Computed values

## BaBi₂Co₂O₈ (R3̄, no. 148)
r²SCAN results
net magnetization: 0.0 μB per atom

## Co₂P₂Sr (I4/mmm, no. 139), -0.8% [001] uniaxial strain
GGA-PBEsol results
net magnetization: 0.1 μB per atom

## chromium(III) telluride (Cr₂Te₃) (R3̄, no. 148)
HSE06 results
net magnetization: 0.0 μB per atom
experiment: Cr2Te3 (P-31c): net moment 0.8 μB/atom (from magnetisation measurements)

## ReS₂Se₂Sn (Cm, no. 8)
rVV10 results
net magnetization: 0.2 μB per atom

## CoFeNi (Imm2, no. 44), +2% (001) biaxial strain
GGA-PBE results
net magnetization: 1.6 μB per atom
experiment: unstrained Fe0.333Co0.333Ni0.333 (alloy, Fm-3m): saturation moment per atom 1.702 μB (5 K, SQUID magnetometry)

## manganese(II) chloride (MnCl₂) (C2/m, no. 12), -3.6% (001) biaxial strain
r2SCAN+rVV10 results
net magnetization: 0.0 μB per atom

## NiPd (R3̄m, no. 166), using the CoNi cell parameters
BLYP results
net magnetization: 0.5 μB per atom

## MnNi3F8 (P2/m)
HSE06 results
net magnetization: 0.2 μB per atom

## Co₃Ga₂InO₉ (Cmcm, no. 63)
r²SCAN results
net magnetization: 0.0 μB per atom

## CuO₆Sn₂Zn (R3, no. 146)
vdW-DF-C09 results
net magnetization: 0.1 μB per atom

## NbO₄Ti (P4̄m2, no. 115)
LDA results
net magnetization: 0.1 μB per atom

## B2 MnNi (Pm3̄m, no. 221), using the MnZn cell parameters
GGA-PBE results
net magnetization: 2.2 μB per atom